DFT results

At the PBEsol level, MnCo5Ga2 (space group I4/mmm) shows a lattice constant a of 4.016 angstrom, a c-axis lattice parameter of 11.27 angstrom, a density of 8.938 g/cm^3, a mean nearest-neighbor separation of 2.438 angstrom, a distance from gallium to the closest atom in its first coordination shell of 2.479 angstrom and a d$_{max}$ from Ga to its first coordination shell of 2.483 angstrom.

At the HSE06 level, monoclinic aluminum orthoniobate (+1.5% strain applied along the [010] axis) shows a lattice constant a of 12.04 angstrom, a b of 3.818 angstrom, a c-axis lattice parameter of 6.437 angstrom, a density of 4.329 g/cm^3, a mean nearest-neighbor separation of 1.856 angstrom and a distance from niobium to the closest atom in its first coordination shell of 1.779 angstrom. In the lab, AlNbO4 (C2/m) shows a = 12.156, b = 3.735, c = 6.489 Å (X-ray powder diffraction, on the paper's own axes).

At the PBEsol level, Au$_8$Al (space group C2/m) shows a lattice constant a of 9.505 angstrom, a b of 8.643 angstrom, a c-axis lattice parameter of 4.129 angstrom, a density of 17.38 g/cm^3, a mean nearest-neighbor separation of 2.814 angstrom and a β (conventional cell) of 115.4 °.

According to r²SCAN, La2Ni4Sb2CN (space group C2/m) has a lattice constant a of 12.03 angstrom, a b of 3.961 angstrom, a c-axis lattice parameter of 6.972 angstrom, a density of 7.821 g/cm^3, a mean nearest-neighbor separation of 2.134 angstrom and a β (conventional cell) of 90.80 °.

According to r²SCAN, ordered Ba$_{0.5}$Sr$_{2.5}$Au$_2$Zn$_2$As$_4$ (space group C2/m) (at 1 GPa) has a lattice constant a of 32.42 angstrom, a b of 4.402 angstrom, a c-axis lattice parameter of 7.620 angstrom, a density of 6.987 g/cm^3, a mean nearest-neighbor separation of 2.725 angstrom and a distance from gold to the closest atom in its first coordination shell of 2.516 angstrom.

According to rev-vdW-DF2, CdI2-type vanadium(IV) telluride (non-spin-polarized) has a lattice constant a of 3.594 angstrom, a c-axis lattice parameter of 6.572 angstrom, a density of 6.913 g/cm^3 and a mean nearest-neighbor separation of 2.687 angstrom. As measured, VTe2 (CdI2 type, P-3m1) has a = 3.689, c = 6.405 Å.

According to HSE06+D3, alpha-CF4 (space group C2/c) (at 1 GPa) (remark: doubtful: the pseudopotential, basis or grid may have caused an error) has a lattice constant a of 8.275 angstrom, a b of 4.136 angstrom, a c-axis lattice parameter of 8.040 angstrom, a density of 2.430 g/cm^3 and a volumetric strain of -8.987 %. As measured, CF4 (C2/c) has a = 8.435, b = 4.32, c = 8.48 Å (diffraction, on the paper's own axes).

According to r²SCAN, Y$_3$PdIn$_5$ (space group P$\bar{6}$2m) (+1.5% strain applied along the [1$\bar{1}$00] axis) has a lattice constant a of 7.528 angstrom, a c-axis lattice parameter of 4.476 angstrom, a density of 7.229 g/cm^3, a mean nearest-neighbor separation of 2.922 angstrom, a distance from yttrium to the closest atom in its first coordination shell of 2.995 angstrom and a d$_{max}$ from Y to its first coordination shell of 3.511 angstrom.

At the HSE06 level, Y2NbVO8 (space group I-4m2) (+1% biaxial strain in the (110) plane) shows a lattice constant a of 7.170 angstrom, a c-axis lattice parameter of 6.526 angstrom, a density of 4.453 g/cm^3, a mean nearest-neighbor separation of 1.856 angstrom, a distance from niobium to the closest atom in its first coordination shell of 1.832 angstrom and a d$_{max}$ from Nb to its first coordination shell of 1.832 angstrom.

According to r²SCAN, Sn$_3$SeTe$_2$ (space group I4/mmm) (+1.5% strain applied along the [001] axis) has a lattice constant a of 4.427 angstrom, a c-axis lattice parameter of 19.03 angstrom, a density of 6.149 g/cm^3, a mean nearest-neighbor separation of 3.085 angstrom, a distance from tin to the closest atom in its first coordination shell of 3.036 angstrom and a d$_{max}$ from Sn to its first coordination shell of 3.284 angstrom.

At the r²SCAN level, CoAl$_2$ (space group I4/mmm) shows a lattice constant a of 3.007 angstrom, a c-axis lattice parameter of 8.318 angstrom, a density of 4.987 g/cm^3 and a mean nearest-neighbor separation of 2.479 angstrom.

At the HSE06 level, LaAlTeSe (space group Pm) (-2.25% strain applied along the [010] axis) shows a lattice constant a of 4.413 angstrom, a b of 12.61 angstrom, a c-axis lattice parameter of 6.157 angstrom, a density of 5.765 g/cm^3, a mean nearest-neighbor separation of 2.720 angstrom and a distance from selenium to the closest atom in its first coordination shell of 2.473 angstrom.